{"formula": "hexagonal-diamond Ge", "sg": "P6_3/mmc", "xc": "PET-OMAD-S (machine-learned potential)", "remark": "without LO-TO splitting", "highest phonon wavenumber at q = 0 (without LO–TO splitting) [cm⁻¹]": 285, "experimental value": "highest zone-centre phonon 299 cm⁻¹ (4-layer polytype, powder, Raman)"}
{"formula": "cubic CdTe", "xc": "GGA-PBE", "remark": "without LO-TO splitting", "highest phonon wavenumber at q = 0 (without LO–TO splitting) [cm⁻¹]": 131, "experimental value": "highest zone-centre phonon 141 cm⁻¹ (Raman scattering)"}